PBEsol run on Mn5O8 in C2/m, no. 12, +2% biaxial strain in the (001) plane, other dimensions held (remark: doubtful: this method may have relaxed the cell to another structure than the given one) finished: net magnetic moment μ = 0.1 μB/atom
PBE run on CoNiCuAl3 in Pm, no. 6, -2.25% biaxial strain in the (010) plane finished: net magnetic moment μ = 0.1 μB/atom
PBEsol run on Mn3Co2RuGe6 in Cmmm, no. 65 finished: net magnetic moment μ = 0.5 μB/atom
PBE+U run on Sr2VP2O9 in Cc finished: net magnetic moment μ = 0.1 μB/atom
optB88-vdW run on H2CoO2 in P-3m1, -0.8% biaxial strain in the (0001) plane finished: net magnetic moment μ = 0.6 μB/atom
LDA run on Mn3PtCu2Sb3 in P3m1, no. 156 finished: net magnetic moment μ = 1.4 μB/atom
PBE+U run on Gd2Ni12As7 in P-6, no. 174 finished: net magnetic moment μ = 0.0 μB/atom
PBEsol+U run on FeGaO3 in R32, no. 155 finished: net magnetic moment μ = 0.0 μB/atom; vs observed: FeGaO3 (orthorhombic Pc2_1n, Pna21): saturation moment per atom = 0.09 μB (ceramic, 5 K, vibrating sample magnetometry)
PBEsol run on ScGdCuO4 in Cmcm, no. 63 finished: net magnetic moment μ = 1.0 μB/atom
PBE run on Ni2In-type Fe2Ge finished: net magnetic moment μ = 1.2 μB/atom
r²SCAN run on Zr2FeBiTe2 in P-4m2, no. 115 finished: net magnetic moment μ = 0.3 μB/atom
PBE+D3(BJ) run on FeNbAs2Cl2 in P-6m2, no. 187, spins alternating (10-10) planes finished: net magnetic moment μ = 0.0 μB/atom
PBE run on Co2PdGe in Fm-3m, no. 225 finished: net magnetic moment μ = 0.7 μB/atom
PBE run on Li2IrFeO4 in R-3m (remark: doubtful: the run may have ended in a false, metastable or unconverged electronic or spin state) finished: net magnetic moment μ = 0.3 μB/atom
PBEsol run on WTi2VO8 in C222, no. 21, +3.6% uniaxial strain along [010], other dimensions held finished: net magnetic moment μ = 0.2 μB/atom
PBEsol run on Fe4CoPt5 in P4/mmm, no. 123 finished: net magnetic moment μ = 1.5 μB/atom
r²SCAN run on FeZnCr4O8 in Cm, no. 8 finished: net magnetic moment μ = 0.0 μB/atom
LDA run on Mo4CoNi in R-3m, no. 166 (remark: doubtful) finished: net magnetic moment μ = 0.0 μB/atom
PBEsol run on Cs2MnTe2 in Ibam, no. 72, -4.5% uniaxial strain along [010] finished: net magnetic moment μ = 1.0 μB/atom
PW91 run on Ni in Fm-3m finished: net magnetic moment μ = 0.6 μB/atom; vs observed: saturation moment per atom = 0.606 μB (fcc, 0 K)
PBE run on α-Fe finished: net magnetic moment μ = 2.1 μB/atom; vs observed: saturation moment per atom = 2.2 μB (bcc)
PBEsol run on AuNi3 in Pmmm, no. 47 finished: net magnetic moment μ = 0.4 μB/atom; vs observed: Ni0.75Au0.25 (alloy, Fm-3m): saturation moment per atom = 0.32 μB (quenched solid solution, from saturation magnetisation extrapolated to 0 K)
PBE+U run on tetragonal Sr2NiMoO6 finished: net magnetic moment μ = 0.0 μB/atom
PBEsol run on FeNbO4 in Cmmm, no. 65, -2% biaxial strain in the (001) plane (remark: not the ground state) finished: net magnetic moment μ = 0.8 μB/atom
HSE06 run on BaSrFe4Se6 in Amm2, no. 38, spins ferromagnetic finished: net magnetic moment μ = 1.3 μB/atom
PBEsol run on NiCO3 in R-3c, no. 167 finished: net magnetic moment μ = 0.0 μB/atom
PBE run on Ni4Zn in R-3m, no. 166, -1.6% uniaxial strain along [0001] (remark: doubtful) finished: net magnetic moment μ = 0.3 μB/atom
LAK run on Sr2FeTaO6 in P4/mmm finished: net magnetic moment μ = 0.5 μB/atom
PBEsol run on Mo3Cr3Pb2 in R32, no. 155 (remark: doubtful) finished: net magnetic moment μ = 0.3 μB/atom
PBEsol run on Mn2SSe in P-6m2, at 20 GPa finished: net magnetic moment μ = 0.0 μB/atom
PBEsol run on FeNiSn2 in P6/mmm, no. 191, at 12 GPa finished: net magnetic moment μ = 0.4 μB/atom
PBEsol run on B2 CuZr, -3% biaxial strain in the (111) plane finished: net magnetic moment μ = 0.0 μB/atom